First-principles data

We ran HSE06@PBE on an isolated sheet of SnGeS3 (space group P2_1/c) (1 layer) and found that its calculated bandgap energy is 2.69 eV. As measured, bulk SnGeS3 (P21/c) has a band gap of 2.23 eV.